Computed values

Calculations on V2Ni3Zn (space group P4/mmm) with DFT (PBEsol) yield a V/N of 11.5 Å³/atom.

Calculations on SnZrBr$_6$ (space group C2/m) with DSH yield a calculated minimum direct band gap of 3.352 eV.

Measurements on unstrained CsPbBr3 (Pnma) find a volume of 39.83 Å³/atom (diffraction). Calculations on CsPbBr$_3$ (caesium lead bromide) (space group Cmcm) (uniaxial strain ε = -2% along [100]) with hybrid DFT (HSE06) yield a V/N of 39.6 Å³/atom.

With hybrid DFT (HSE06), we obtain for TaNbPd$_4$ (space group Cmmm) ((001) biaxial strain, ε = +1%) a mean density of states in a window of roughly ±0.2 eV centred on E$_F$ of 0.352 states/eV per atom, an energy relative to the unstrained structure of 4.197 meV per atom and a mean in-plane stress σ$_∥$ (positive = tensile) of 4.170 GPa.